DFT results

crystal & symmetry & system & functional & remark & result & expt. \\
\hline
orthorhombic Pt$_{2}$InAs & Pmn2$_{1}$ & - & DFT-r2SCAN & - & N(E) within ~0.2 eV of E$_{F}$ 0.276 states/eV per atom & - \\
hexagonal BN & P-6m2 & +2% equibiaxial strain in (0001), other strain components zero & r2SCAN+rVV10 & - & strain-induced change in total energy 23.24 meV atom⁻¹; mean biaxial stress (tension positive) 20.76 GPa & - \\
monoclinic RuIr$_{2}$Co & C2/m & - & DFT-PBE & - & N(E) within ~0.2 eV of E$_{F}$ 1.158 states/eV per atom; average band velocity magnitude at E$_{F}$ 4.160 10⁵ m/s; near-E$_{F}$ spin polarization -8.75 %; largest local spin magnetic moment μ$_{spin}$ 1.272 μ_B & - \\
HfTa2NbC4 & R3m & - & LAK & - & N(E) within ~0.2 eV of E$_{F}$ 0.273 states/eV per atom & - \\
Bi$_{5}$SbSeTe$_{8}$ & - & isolated sheet, biaxial strain ε$_{∥}$ = +2% & DFT-r2SCAN & - & conduction band minimum below the vacuum level 4.78 eV & - \\
orthorhombic LuTaO$_{4}$ & Cmmm & - & DFT-PBEsol & - & B$_{0}$ 195 GPa & - \\
cubic Sc$_{3}$BSn & Pm-3m & +2% strain applied along the [111] axis & DFT (LDA) & without LO-TO splitting & maximum zone-center phonon frequency (no LO-TO splitting) 478 1/cm & - \\
HfTi$_{3}$Se$_{6}$S$_{2}$ & - & isolated sheet, constrained to the HfSn$_{3}$Se$_{6}$S$_{2}$ lattice & DFT-PBEsol & - & conduction band minimum below the vacuum level 5.50 eV & - \\
Ba2TiRuO6 & P4/mmm & - & TPSS & - & N(E) within ~0.2 eV of E$_{F}$ 0.324 states/eV per atom; near-E$_{F}$ spin polarization 20.62 %; largest local spin magnetic moment μ$_{spin}$ 0.732 μ_B & - \\
monoclinic HfZrO$_{4}$ & Pc & - & DFT-r2SCAN & - & hole effective mass (harmonic mean over directions) 1.825 m_0 & - \\
trigonal SnSSe & P3m1 & P3m1-ordered, unlike-pair fraction 40% & PET-OMat-S+D3(BJ) (machine-learned potential) & - & ΔE$_{f}$ -0.45 eV per atom & - \\
monoclinic Ge$_{2}$SeTe & Cm & +1% isotropic strain within the (010) plane & DFT-r2SCAN & - & largest Se–ligand distance in the first coordination shell 3.298 Å; out-of-plane strain ε$_{⊥}$ for the (010) orientation -0.438 % & - \\
TaV$_{2}$ Laves phase & Fd-3m & -1% strain applied along the [001] axis & MACE-MPA-0 (machine-learned potential) & without LO-TO splitting & maximum zone-center phonon frequency (no LO-TO splitting) 242 1/cm & - \\
trigonal AgInAsCl & P3m1 & -1% isotropic strain within the (0001) plane & BLYP & - & strain-induced change in total energy 1.419 meV atom⁻¹; mean biaxial stress (tension positive) -0.649 GPa & - \\
Mg3CdHg2Te6 & Pm & - & SevenNet-l3i5 (machine-learned potential) & - & average volume per atom 35.8 A^3/atom & - \\
tetragonal Na$_{3}$Cl$_{2}$Br & I4/mmm & +3% equibiaxial strain in (110), other strain components zero & PW91 & - & strain-induced change in total energy 6.463 meV atom⁻¹; mean biaxial stress (tension positive) 1.285 GPa & - \\
monoclinic Ga$_{8}$P$_{3}$As$_{3}$Sb$_{2}$ & Pm & - & GLLB-SC & - & hole effective mass (harmonic mean over directions) 0.122 m_0 & - \\
Fe3Ga & I4/mmm & - & DFT (LDA) & not the ground state & N(E) within ~0.2 eV of E$_{F}$ 1.315 states/eV per atom; average band velocity magnitude at E$_{F}$ 1.935 10⁵ m/s; near-E$_{F}$ spin polarization 14.04 %; largest local spin magnetic moment μ$_{spin}$ 1.278 μ_B & Fe3Ga (Fm-3m): ordered moment 2.5 μB (for Fe) \\
Bi4AsO4Br & C2/m & - & MACE-MPA-0 (machine-learned potential) & - & average volume per atom 20.0 A^3/atom & - \\
t-HfO$_{2}$ & - & -3% equibiaxial strain in (001), other strain components zero & DFT-PBE & doubtful & lowest zone-centre optic mode frequency (negative when imaginary) 114.6 1/cm & - \\
In2O3 & R-3c & at 15 GPa & DFT-PBEsol & - & unit-cell parameter a 5.410 Å; c-axis lattice parameter 13.85 Å; ρ 7.877 g/cm^3; avg. NN distance r$_{NN}$ 2.071 Å & In2O3 (hexagonal, R-3c) at ambient pressure: density 7.311 g/cm³; In2O3 (α, corundum, R-3c) at ambient pressure: a = 5.487, c = 14.51 Å \\
monoclinic AlTaO$_{4}$ & C2/m & - & DFT-PBE & - & average volume per atom 12.0 A^3/atom & volume 11.73 Å³/atom (diffraction) \\
trigonal PbC$_{5}$ & P3m1 & - & DFT-r2SCAN & - & average volume per atom 9.7 A^3/atom & - \\
gamma-Ni$_{2}$SiO$_{4}$ & - & collinear AFM, moments changing sign from one (001) plane to the next & DFT-PBE & - & total magnetic moment per atom 0.00 μ_B/atom & - \\